Simulation summary

In3Al2P4Sb (Cm) | DFT (PBEsol) | ΔE$_{f}$ -0.26 eV/atom
SnSb$_{2}$Te$_{4}$ (R$\bar{3}$m, No. 166) | DFT (LDA) | average volume per atom 31.2 Å³ per atom [measured: volume 31.94 Å³/atom (diffraction)]
B$_{2}$AsSb (R3m, No. 160) | PET-OMat-S (machine-learned potential) | ΔE$_{f}$ 0.26 eV/atom
Pr4Ni7Si6 (Im-3m) | DFT (PBE) | a-axis length 8.329 Å
NbTaLi$_{2}$O$_{6}$ (C2/c, No. 15) | DFT (PBE) | directionally averaged hole effective mass (harmonic mean) 1.637 m₀
indium arsenide (InAs) (Pa$\bar{3}$, No. 205) | DFT (r2SCAN) | bulk modulus 56 GPa [measured: InAs (zincblende, F-43m): bulk modulus 60 GPa]
TiSnBa$_{2}$O$_{6}$ (P4/mmm, No. 123), (110) biaxial strain, ε = +0.5% | DFT (PBE) | computed bandgap 1.84 eV
In$_{3}$AlPSb$_{3}$ (R3m, No. 160) | DFT (PBEsol) (remark: doubtful: the gap is so narrow that the bands may be inverted) | CBM effective mass 0.03 m₀
LaTeCl (P4/nmm, No. 129), -3.6% [110] uniaxial strain | DFT (PBEsol) (remark: without LO-TO splitting) | maximum zone-center phonon frequency (no LO-TO splitting) 269 cm-1
PtAuCu2Zn4 (Pmmm) | SevenNet-l3i5 (machine-learned potential) | average volume per atom 14.4 Å³ per atom
BiSbS$_{3}$, isolated sheet | DFT (PBEsol) | EA 5.02 eV
InPO4 (P3121) | DFT (PBEsol) | bulk modulus 19 GPa [measured: InPO4 (Cmcm): bulk modulus 97 GPa (powder, synchrotron XRD in a diamond anvil cell)]